Task: estimate the SevenNet-l3i5 (machine-learned potential) result for trigonal AgGaOS [P3m1, No. 156] (under an applied pressure of 5 GPa).
Answer: mean atomic volume 15.8 A^3/atom

Q: What does r2SCAN give for CsCl-type CsBr [Pm-3m]?
A: The mean atomic volume is 40.5 A^3/atom.

Q: What does PET-MAD-S 1.6 (machine-learned potential) give for CuAu-type As2GaIn (under an applied pressure of 1.5 GPa)?
A: The mean atomic volume is 25.0 A^3/atom.

Task: estimate the optB88-vdW result for rhombohedral HgSSeZn [R3m, No. 160].
Answer: mean atomic volume 24.5 A^3/atom

Q: What does PBE give for cubic Cl3CsPb [Pm-3m, No. 221] (+0.8% biaxial strain parallel to (111))?
A: The mean atomic volume is 36.9 A^3/atom.
Experimentally, unstrained Cl3CsPb (Pm-3m) has a volume of 35.22 Å³/atom (diffraction).

Q: What does revTPSS give for trigonal GaInSb2 [P3m1, No. 156] (under an applied pressure of 6 GPa)?
A: The mean atomic volume is 28.7 A^3/atom.

Q: What does rigid-ion Morse (force field) give for monoclinic O4SiSn [Cc, No. 9] (remark: doubtful: it relaxed to a cell whose proportions differ from the given one's by over 8%)?
A: The mean atomic volume is 16.5 A^3/atom.

Q: What does PBE give for hexagonal CoK5P2 [P6_3/mmc, No. 194]?
A: The mean atomic volume is 32.0 A^3/atom.

Task: estimate the PBEsol result for trigonal BiIn2Ni2 [P3m1, No. 156].
Answer: mean atomic volume 19.1 A^3/atom

Q: What does LDA give for A15 Mo3Si [Pm-3n]?
A: The mean atomic volume is 14.1 A^3/atom.
As measured, it has a volume of 14.58 Å³/atom (diffraction).

Task: estimate the MACE-MPA-0 (machine-learned potential) result for monoclinic HfO8TiZr2 [Pm, No. 6] (-0.5% biaxial strain parallel to (010)).
Answer: mean atomic volume 11.7 A^3/atom

Task: estimate the PET-OMat-S (machine-learned potential) result for LiAl [P4/mmm].
Answer: mean atomic volume 15.4 A^3/atom

Q: What does PBE give for tetragonal AgAl4Cu [P4/mmm, No. 123]?
A: The mean atomic volume is 18.0 A^3/atom.

Q: What does PBE+D3(BJ) give for I-AuBr [I4_1/amd, No. 141] (+1% biaxial strain parallel to (110))?
A: The mean atomic volume is 28.1 A^3/atom.
In the lab, unstrained AuBr (I41/amd) shows a volume of 27.85 Å³/atom (diffraction).

Task: estimate the PBEsol result for hexagonal ErTa [P-6m2, No. 187].
Answer: mean atomic volume 21.1 A^3/atom

Task: estimate the SevenNet-l3i5 (machine-learned potential) result for Ta4C5 [I4/m] (-1% biaxial strain in the (001) plane).
Answer: mean atomic volume 12.0 A^3/atom

Q: What does r2SCAN give for rhombohedral BiBrCd2 [R-3m, No. 166] (under an applied pressure of 2 GPa)?
A: The mean atomic volume is 28.0 A^3/atom.

Q: What does SevenNet-0 (machine-learned potential) give for trigonal AlAs4Ga3 [P3m1, No. 156] (+0.5% biaxial strain parallel to (0001))?
A: The mean atomic volume is 23.9 A^3/atom.

Task: estimate the PBEsol result for rhombohedral CdPbSeTe [R3m, No. 160].
Answer: mean atomic volume 27.4 A^3/atom

Q: What does SevenNet-l3i5 (machine-learned potential) give for hexagonal LaPd5 [P6/mmm, No. 191]?
A: The mean atomic volume is 18.9 A^3/atom.
As measured, LaPd5 (P6/mmm) has a volume of 17.97 Å³/atom (diffraction).

Task: estimate the PBEsol result for tetragonal GaIn2Sb3 [I-4m2, No. 119].
Answer: mean atomic volume 32.6 A^3/atom

Q: What does PBEsol give for orthorhombic GePt (-2.4% biaxial strain parallel to (001))?
A: The mean atomic volume is 15.8 A^3/atom.
In experiments on unstrained GePt (Pnma), the volume is 16.08 Å³/atom (diffraction).

Task: estimate the r2SCAN result for cubic C4VZr3 [Pm-3m, No. 221] (+2% biaxial strain parallel to (110)).
Answer: mean atomic volume 12.5 A^3/atom

Task: estimate the PBE+D3(BJ) result for LiMg2Ag [Fm-3m].
Answer: mean atomic volume 17.5 A^3/atom